Calculated properties

According to PBEsol, CrNb2Hf2N5 in R3m (-4.5% (0001) biaxial strain) has a volume of 9.9 Å³/atom.
According to PBEsol, diniobium pentoxide in Pbam has a volume of 17.3 Å³/atom. Measurements on Nb2O5 (C2/c) find a volume of 11.91 Å³/atom (diffraction).
According to SevenNet-0 (machine-learned potential), Ni7PtSi4 in Pmm2 has a volume of 11.6 Å³/atom.
At the PBE+U level, CoScBO4 in Pmc21 shows a volume of 10.6 Å³/atom.